Simulation summary

Calculations on WSeTe (space group P-6m2) with rev-vdW-DF2 yield a V/N of 23 A^3/atom. Calculations on ordered W<sub>0.5</sub>Mo<sub>0.5</sub> (space group Cmme) (at a pressure of 3 GPa) with EAM (force field) yield a V/N of 16 A^3/atom. Calculations on rutile titanium(IV) oxide (space group P4<sub>2</sub>/mnm) (+1.5% biaxial strain parallel to (001), zero out-of-plane strain) with DFT-PBEsol yield a calculated band gap of 1.9 eV. As measured, unstrained TiO2 (rutile, P42/mnm) has a band gap of 3.05 eV (approximate). Calculations on LiGeNbO<sub>5</sub> (space group Pnma) (-1% uniaxial deformation along [100]) with PET-OMAD-S (machine-learned potential) yield a V/N of 12 A^3/atom. Experimentally, unstrained LiGeNbO5 (Pnma) has a volume of 12.18 Å³/atom (diffraction).